Calculated properties

SnSiO₄ [Cmmm, orthorhombic], -1.2% biaxial strain in the (010) plane by revTPSS -> computed minimum vertical band gap 2.334 eV
GeO2 [P42/mnm], on the lattice of TiO2 by LDA -> computed minimum vertical band gap 0.543 eV; vs experimental value: unstrained GeO2 (rutile, P42/mnm): band gap = 4.6 eV (single crystal, spectroscopic ellipsometry)
CdMgSSe [Pmm2, orthorhombic], -0.5% uniaxial strain along [010] by HSE06@PBE -> computed minimum vertical band gap 2.572 eV
MoSe2, sheet by PBE0@PBE -> computed minimum vertical band gap 2.798 eV
Ge2SiN4 [I-42d] by HSE06@PBE -> computed minimum vertical band gap 4.048 eV
rock-salt barium selenide [Fm-3m, cubic] by GW (G0W0 from LDA) -> computed minimum vertical band gap 3.284 eV; vs experimental value: smallest direct gap = 3.66 eV (NaCl structure, 2 K, at X)
SnHfS₄ [P-3m1, trigonal] by PBE0 -> computed minimum vertical band gap 3.267 eV
Zn₂Cd₂S₃Se [R3m, rhombohedral], -1.5% uniaxial strain along [0001] by r2SCANh -> computed minimum vertical band gap 1.626 eV
Zn₄CdMgO₆ [R3, rhombohedral] by HSE06@PBE -> computed minimum vertical band gap 2.686 eV
ZrCdY₂O₆ [P2₁/c, monoclinic], +1.5% uniaxial strain along [100] by HSE06@PBE -> computed minimum vertical band gap 3.360 eV
TlScCs₂Cl₆ [Fm-3m, cubic] by HSE06 -> computed minimum vertical band gap 4.546 eV
Ga₃In₂N₅ [R3m, rhombohedral], +1% biaxial strain in the (0001) plane by PBEsol -> computed minimum vertical band gap 0.188 eV; vs experimental value: Ga3In2N5 (alloy, P63mc): band gap = 2.05 eV (film, optical transmission)